Calculated properties

## tetragonal WS₃ (tungsten trisulfide) (space group P4/nmm, No. 129)
LDA results
remark: doubtful: it includes the strain energy of another functional's geometry
formation energy: -0.1 eV per atom

## In4P3Sb (space group P1), Pb substituting for In (site 1 of 8), 1 in 16
HSE06 results
remark: doubtful
net spin moment of the cell: 0.000 μB
largest spin moment on one atom: 0.000 μB

## monoclinic Ag₂In₂SiS₆ (space group Cc, No. 9), Sb substitutional on Si, 1-in-4 replacement
SG4 results
remark: doubtful: it includes the strain energy of another functional's geometry
substitution energy: 2.9 eV

## tetragonal Ti₂Co₂Cu₂GaAl (space group P4̄m2, No. 115)
r2SCAN results
lattice constant a: 4.151 Å
lattice constant c: 5.880 Å

## Rb₂NiS₂, thin (010)-oriented layer, slab thickness of about 11 Å, indexed in the ordered cell, S atoms nearest the surface replaced with Se
SOGGA results
work function: 3.5 eV

## Ta₃MnRu₂, thin (110)-oriented layer, ~9 Å thick, outermost Mn replaced by V
HSE06 results
remark: doubtful
work function: 4.6 eV

## monoclinic PdAgF₄ (space group C2/c, No. 15), Cl substitutional on F (2-fold site), 1-in-16 replacement
r2SCAN results
lattice constant a: 7.229 Å
lattice constant b: 10.83 Å
lattice constant c: 5.878 Å
mean distance from the doped site to its 2 nearest neighbours: 2.324 Å
change in volume per atom: 4.112 %

## PbO2 (space group Pnnm), (010) surface, 12.5 Å film
PBEsol results
ionization energy: 7.7 eV

## tetragonal Nb₃B₂ (space group P4/mbm, No. 127)
rev-vdW-DF2 results
density of states within about 0.4 eV of the Fermi level: 0.317 states/eV per atom

## CaMg2Au2 (space group P4/mmm), neutral Mg-on-Au antisite, 30-atom cell, from the pure elements
HSE06 results
remark: doubtful: it includes the strain energy of another functional's geometry
formation energy: 1.4 eV

## Ru4FeAl5 (space group P4/mmm), (110) surface, 6.3 Å film
HSE06 results
density of states within about 0.2 eV of the Fermi level: 0.281 states/eV per atom
spin polarisation near the Fermi level: 2.20 %
largest spin moment on one atom: 2.870 μB

## orthorhombic CuIrGeS₄ (space group Imma, No. 74), Al substitutional on Ge, 1-in-4 replacement
optPBE-vdW results
substitution energy: -1.6 eV

## monoclinic yttrium niobate, Ni substitutional on Nb, 1-in-4 replacement
r²SCAN+rVV10 results
substitution energy: 10.6 eV

## orthorhombic MgCu₂SiS₄ (space group Pmn2₁, No. 31), Ta substitutional on Cu, 1-in-8 replacement
HSE06 results
computed widest gap near the Fermi level: 1.489 eV
computed gap between filled and empty levels: 0.617 eV
net spin moment of the cell: 2 μB
largest spin moment on one atom: 0.801 μB
observed: undoped MgCu2SiS4 (orthorhombic, Pmn21): band gap = 3.2 eV

## orthorhombic MgZn₆Ga₂ (space group Immm, No. 71), (010) surface plane, film 7.4 angstroms in thickness
r²SCAN+D3(BJ) results
density of states within about 0.2 eV of the Fermi level: 0.368 states/eV per atom

## trigonal CaIn₂Ge₂ (space group P3̄m1, No. 164), La substitutional on Ca, 1-in-6 replacement
HSE06 results
density of states within about 0.4 eV of the Fermi level: 0.170 states/eV per atom

## hexagonal LuTeH (space group P6̄m2, No. 187)
PBEsol results
formation energy: -1.1 eV per atom

## tetragonal Mo₄Rh₅Zn (space group P4/mmm, No. 123), (110) surface plane, film 7.7 angstroms in thickness
HSEsol results
density of states within about 0.2 eV of the Fermi level: 0.737 states/eV per atom

## tetragonal MgAg₂GeSe₄ (space group I4̄, No. 82), (100) surface plane, film 14.8 angstroms in thickness
LDA results
electron affinity: 5.3 eV

## trigonal BiSeBr (bismuth selenobromide) (space group P3m1, No. 156), ultrathin sheet, 1 layer thick
r²SCAN+D3(BJ) results
remark: doubtful
ionization energy: 6.4 eV

## triclinic Rb₂ZnP₂Se₆ (space group P1̄, No. 2), Cl substitutional on Se (site 5 of 6), 1-in-24 replacement
PET-OMat-S (machine-learned potential) results
substitution energy: -0.5 eV

## InAl3As2Sb2 (space group P3m1), (11-20) surface, 8.5 Å film
HSE06 results
computed smallest direct gap: 1.776 eV

## monoclinic SnGe₄Si (space group Cm, No. 8), (010) surface plane, 8.2-Å-thick slab passivated with hydrogen
r2SCAN results
surface energy relative to the bulk and H2 molecules: 0.294 J/m²

## Y2Sc4InGaC2 (space group I4/mmm)
HSE06 results
computed band gap: 0.0 eV

## tetragonal MnPd₉Au₂ (space group P4/mmm, No. 123), Zn substitutional on Au, 1-in-4 replacement
PBEsol results
density of states within about 0.4 eV of the Fermi level: 1.020 states/eV per atom
spin polarisation near the Fermi level: 3.75 %
largest spin moment on one atom: 3.925 μB

## tetragonal La₂Ni₄AuSb₃ (space group P4̄m2, No. 115)
r2SCAN results
lattice constant a: 4.447 Å
lattice constant c: 9.982 Å
density: 9.043 g/cm³
mean distance to the nearest neighbour: 2.674 Å
mean distance from Au to its 4 nearest neighbours: 2.537 Å

## delafossite RhPdO₂
rev-vdW-DF2 results
computed band gap: 0.0 eV
observed: band gap = 0 eV (metallic, no gap)

## triclinic Cu₄Ge₂SeS₅ (space group P1, No. 1)
r2SCAN results
mean distance from S to its 4 nearest neighbours: 2.287 Å

## monoclinic Sr₂CuP₂O₈ (space group C2/m, No. 12), (001) surface plane, film 18.8 angstroms in thickness
PBEsol+DMFT results
remark: not the ground state
largest lasting moment of a d shell in the paramagnet: 0.857 μB
largest instantaneous moment of a d shell: 0.937 μB

## trigonal Ba₅V₅O₁₄ (space group P3̄m1, No. 164)
TM results
remark: doubtful: it includes the strain energy of another functional's geometry
formation energy: -2.8 eV per atom

## CrMnRuSb (space group F-43m), (110) surface, 8.6 Å film
PET-OMat-S (machine-learned potential) results
surface energy: 1.2 J/m²

## monoclinic AsPTe₃ (space group C2/m, No. 12)
HISS results
computed band gap: 0.4 eV